DFT results

With r2SCAN meta-GGA, we obtain for monoclinic CaZn2N2 (calcium zinc nitride) (P2/m) a volume of 13.5 Å3/atom.
With PET-OMat-S (machine-learned potential), we obtain for La4As3 (I-43d) a volume of 28.0 Å3/atom.
In experiments on FeO (Fm-3m), the volume is 10.12 Å³/atom (298 K, diffraction). With PET-OMat-S (machine-learned potential), we obtain for wüstite (ferrous oxide) a volume of 10.6 Å3/atom.
With PET-MAD-S 1.6 (machine-learned potential), we obtain for Ga4PAs2Sb (Pm) a volume of 23.5 Å3/atom.
Calculations on Li4NbO4 (I4/m) (+1.5% uniaxial strain along [100]) with DFT (PBEsol) yield a volume of 10.6 Å3/atom.
With PET-OMat-S (machine-learned potential), we obtain for trigonal La-Mg-In compound La2MgIn9 (P-3m1) (-3% equibiaxial strain in (0001)) a volume of 25.9 Å3/atom.
With MACE-MPA-0 (machine-learned potential), we obtain for TaNbN2 (C2/m) a volume of 10.8 Å3/atom.
Calculations on CaPd2Ge2 (I4/mmm) with DFT (PBE) yield a volume of 19.3 Å3/atom.
Calculations on SiGe5N8 (Pm) (-0.75% uniaxial strain along [001]) with DFT (PBEsol) yield a volume of 12.0 Å3/atom.
In the lab, unstrained SiC (F-43m) shows a volume of 10.35 Å³/atom (diffraction). With DFT (PBE), we obtain for β-silicon carbide (-1% equibiaxial strain in (111)) a volume of 10.3 Å3/atom.
With DFT (PBEsol), we obtain for tetragonal ordered CsSrCl1.5Br1.5 (P-4m2) a volume of 38.4 Å3/atom.
Calculations on In3BSb4 (Pm) with PET-OMat-S (machine-learned potential) yield a volume of 31.2 Å3/atom.